tetragonal SrAg<sub>2</sub>Ge<sub>2</sub> (space group No. 139), neutral Ag<sub>Sr</sub> center, 25-atom cell by r²SCAN => average outward breathing displacement of the defect's nearest neighbours -0.011 Å, maximum displacement of a host atom from its unrelaxed position 0.106 Å
GeSi7 (space group R3) by GGA-PBEsol => average DOS within approximately ±0.4 eV of the Fermi level 0.141 states/eV per atom
NbSiC2 (space group P63mc), Al substituting for Si, 1 in 8 by RPBE => average DOS within approximately ±0.4 eV of the Fermi level 0.378 states/eV per atom
rhombohedral TlAlSSe (space group No. 160), neutral Se<sub>S</sub> center, 28-atom cell by GGA-PBEsol => average outward breathing displacement of the defect's nearest neighbours 0.053 Å, maximum displacement of a host atom from its unrelaxed position 0.113 Å
bcc Ta, neutral H<sub>i</sub> center, 32-atom cell by LDA => average DOS within approximately ±0.4 eV of the Fermi level 1.245 states/eV per atom
(11-20) trigonal Sn<sub>2</sub>GeSeTe<sub>2</sub> surface (space group No. 156), 4.3 Å film by r²SCAN => surface energy 0.2 J/m^2
(010) orthorhombic Hf<sub>2</sub>ZrCN<sub>2</sub> surface (space group No. 44), 6.8 Å film by GGA-PBE (remark: doubtful: it includes the strain energy of another functional's geometry) => surface energy 1.5 J/m^2
(001) tetragonal LiCoAs surface (space group No. 129), 12.3 Å film by GGA-PBE => average DOS within approximately ±0.2 eV of the Fermi level 0.801 states/eV per atom
GeSi2N4 (space group P21/m), (010) surface, 5.9 Å film by GGA-PBEsol => ⟨d<sub>NN</sub>⟩ 1.692 Å, separation of the film's two opposite outermost atomic planes 4.954 Å, minimum interatomic distance 1.613 Å
(001) rutile MgF<sub>2</sub> surface (space group No. 136), 13.7 Å film by r²SCAN => calculated E<sub>g</sub> 7.0 eV [measured: bulk MgF2 (P42/mnm): band gap = 12.0 eV]
SiGe<sub>3</sub>H, 2D form, with Br for the outermost H by LDA => CBM depth below vacuum 5.4 eV
NbMo3S4Se4 (space group Pm), Sb substituting for Se (site 1 of 4), 12.5% Sb by r²SCAN+D3(BJ) => average DOS within approximately ±0.4 eV of the Fermi level 0.253 states/eV per atom
Al2InGaSe4, neutral Al vacancy (next to 1 In and 3 Se) in a sheet, 32-atom cell by GGA-PBE (remark: doubtful: the moment doesn't fit the electron count, so bands are partly filled on this k-mesh) => M<sub>tot</sub> per cell 0.587 μ_B, largest atomic spin magnetic moment 0.024 μ_B
frohbergite (FeTe<sub>2</sub>), (010) facet, 12.5 Å film by GGA-PBE (remark: doubtful) => electron work function 4.7 eV
(11-20) trigonal Ba<sub>2</sub>SrSi<sub>6</sub> surface (space group No. 164), 8.0 Å film by GGA-PBEsol => electron work function 3.3 eV
(100) tetragonal La<sub>3</sub>Ni<sub>2</sub>B<sub>2</sub>N<sub>3</sub> surface (space group No. 139), 5.6 Å film by GGA-PBE => calculated E<sub>g</sub> 0.0 eV [measured: bulk La3Ni2B2N3 (I4/mmm): band gap = 0 eV (a metal, no gap)]
orthorhombic Rb<sub>2</sub>Pd<sub>3</sub>Se<sub>4</sub> (space group No. 70) by r²SCAN => ΔE<sub>f</sub> -0.8 eV per atom
monoclinic HfTaS2Te2 (space group P2/m, No. 10) by LDA => average DOS within approximately ±0.2 eV of the Fermi level 0.477 states/eV per atom
cubic Ru<sub>2</sub>CoSn (space group No. 225), neutral Ru<sub>Sn</sub> center, 32-atom cell, from the pure elements by PET-OMat-S (machine-learned potential) => defect formation enthalpy ΔH<sub>f</sub> 1.4 eV
L11 PtCu (space group R-3m), neutral Cu vacancy, 32-atom cell by GGA-PBEsol => average outward breathing displacement of the defect's nearest neighbours -0.020 Å, maximum displacement of a host atom from its unrelaxed position 0.024 Å
(001) β-Co surface, 13.8 Å film by RPBE => magnetization M 1.7 μB per atom
(11-20) hexagonal LaHg<sub>2</sub> surface (space group No. 191), 12.5 Å film by r²SCAN+D4 (remark: doubtful: it includes the strain energy of another functional's geometry) => surface energy 1.0 J/m^2
D022 VNi3 (space group I4/mmm), (100) surface, 7.1 Å film by GGA-PBE => ⟨d<sub>NN</sub>⟩ 2.421 Å, separation of the film's two opposite outermost atomic planes 5.279 Å, minimum interatomic distance 2.402 Å
tetragonal YOCl, Sr<sub>Y</sub> center, 1 in 8 by GGA-PBEsol => calculated largest spacing between adjacent energy levels near the Fermi level 5.129 eV, calculated ε(lowest unoccupied) − ε(highest occupied) 0.000 eV
orthorhombic Cr<sub>2</sub>AlB<sub>2</sub> (space group No. 65), Cd<sub>Al</sub> center, under +1% of biaxial strain in the (100) plane (on the ordered crystal's own axes), 1 in 5 by GGA-PBEsol => average DOS within approximately ±0.4 eV of the Fermi level 0.600 states/eV per atom
α-AgF<sub>2</sub> by r²SCAN+D3(BJ) => average DOS within approximately ±0.4 eV of the Fermi level 0.505 states/eV per atom
monoclinic Sr<sub>2</sub>MgB<sub>2</sub>O<sub>6</sub> (space group No. 12) by GGA-PBEsol => calculated E<sub>g</sub> 4.7 eV [measured: optical gap = 7.21 eV (single crystal, UV cut-off edge in transmission)]
monoclinic SiC (space group No. 5), As<sub>C</sub> center (site 2 of 3), 1 in 15 by GFN1-xTB (tight binding) => average DOS within approximately ±0.4 eV of the Fermi level 0.105 states/eV per atom
FeSb2 (space group Pnnm), (010) surface, 16.3 Å film by GGA-PBE => magnetization M 0.4 μB per atom
(110) tetragonal MnAl surface (space group No. 123), 15.5 Å film by GGA-PBEsol => calculated E<sub>g</sub> 0.0 eV
tetragonal SiGeO<sub>4</sub> (space group No. 115) by rev-vdW-DF2 => length of lattice vector a 2.939 Å
(100) monoclinic MgSiO<sub>3</sub> surface (space group No. 12), 18.8 Å film by HSE06@PBE => calculated E<sub>g</sub> 6.3 eV [measured: bulk MgSiO3 (enstatite, Pbca): band gap = 8.8 eV (300 K, normal-incidence specular reflectance)]